Calculated properties

r²SCAN run on In₃AlSb₂As₂ (space group C2) finished: lattice constant a = 13.84 Å, lattice constant b = 6.236 Å, lattice constant c = 6.228 Å, β of the conventional cell = 116.3 °
SevenNet-l3i5 (machine-learned potential) run on hafnium zirconium oxide (HfZrO₄) (space group I4₁/a) finished: energy of formation = -3.4 eV/atom
revTPSS run on indium tantalum oxide (InTaO₄), (001) surface slab, slab thickness of about 8 Å finished: theoretical smallest direct gap = 2.804 eV
GGA-PBE run on hexagonal GeO₂ finished: lattice constant a = 5.088 Å, lattice constant c = 5.766 Å, density = 4.032 g/cm³, mean distance to the nearest neighbour = 1.766 Å, mean distance from Ge to its 4 nearest neighbours = 1.768 Å; vs measured: a = 4.99, c = 5.65 Å (α, quartz type (C8)), density = 4.228 g/cm³ (hexagonal, α-quartz type)
vdW-DF-cx run on indium aluminum oxide (InAlO₃) (space group R32), indium-site zinc, 1 out of 8 (remark: doubtful: the moment doesn't fit the electron count, so bands are partly filled on this k-mesh) finished: net spin moment of the cell = 0.729 μB, largest spin moment on one atom = 0.083 μB
GGA-PBEsol run on HfTiNb₄Mn₂P₄ (space group Pm) finished: energy of formation = -0.9 eV/atom
GGA-PBEsol run on C54 TiSi₂ (space group Fddd) finished: density of states within about 0.2 eV of the Fermi level = 0.366 states/eV per atom
DFT-LDA run on NaCl-type TlI, (001) face, 14.2 Å thick layer finished: theoretical band gap = 2.3 eV; vs measured: bulk TlI (Cmcm): band gap = 2.79 eV
HSE06@PBE run on Hg₃AsSe₃SI (space group P6₃mc), 2D slab, 2 layers thick finished: theoretical band gap = 2.1 eV
optB88-vdW run on Bi3SbS2TeSe3 (space group Cm) finished: volume = 30 Å³/atom
GGA-PBE run on Cd₂ZnS₂Se (space group P3m1), (112̄0) face, 6.2 Å thick layer finished: mean distance to the nearest neighbour = 2.436 Å, distance between the film's outermost nuclei = 4.741 Å, shortest distance between two atoms = 2.305 Å
PBE+D3 run on delafossite AgInO2 (space group R-3m) finished: volume = 15 Å³/atom; vs measured: volume = 14.63 Å³/atom (diffraction)
DFT-LDA run on fcc In, (001) face, 21.1 Å thick layer (remark: doubtful) finished: density of states within about 0.2 eV of the Fermi level = 0.455 states/eV per atom
PET-OMat-S+D3(BJ) (machine-learned potential) run on delta-ZnCl₂, (100) face, 6.4 Å thick layer finished: surface energy = 0.2 J/m2
PET-MAD-S 1.6 (machine-learned potential) run on yttrium scandium indium nitride (YSc₂InN₄) (space group I4̄m2), (100) face, 4.6 Å thick layer finished: surface energy = 1.1 J/m2
revPBE run on Si₂CGe (space group R3m), (112̄0) face, 5.3 Å thick layer finished: work function = 4.9 eV
GGA-PBE run on low quartz (SiO₂), (0001) face, 5.5 Å thick layer finished: ionization energy = 8.4 eV; vs measured: SiO2 (amorphous): ionisation energy = 9.4 eV
DFT-LDA run on Remeika phase Ca₃Rh₄Sn₁₃ finished: density of states within about 0.4 eV of the Fermi level = 0.396 states/eV per atom
DFT-LDA run on titanium molybdenum telluride (TiMoTe₄), 2D slab finished: work function = 5.3 eV
DFT-LDA run on SnMoS4 (space group P-6m2) finished: elastic constant C11 = 200.2 GPa, elastic constant C12 = 61.49 GPa, elastic constant C13 = 15.37 GPa, elastic constant C33 = 60.94 GPa, elastic constant C44 = -26.45 GPa
SevenNet-0 (machine-learned potential) run on LuScTaNbO₈ (space group P2) finished: transverse speed of sound in a polycrystal = 2.833 km/s, elastic Debye temperature = 409.1 K
GGA-PBE run on Nb₂AsP (space group Imm2), (010) face, 3.4 Å thick layer (remark: doubtful: the gap is so narrow that the bands may be crossed or inverted) finished: theoretical smallest direct gap = 0.061 eV
GGA-PBEsol run on barium strontium titanium oxide (BaSrTi₂O₆) (space group I4mm) finished: volume = 12 Å³/atom
r²SCAN run on Sn₂SiGeO₈ (space group Pm) (remark: doubtful: it includes the strain energy of another functional's geometry) finished: energy of mixing from SnSiO4 and SnGeO4 in the Pmn21 structure = 3.055 meV/atom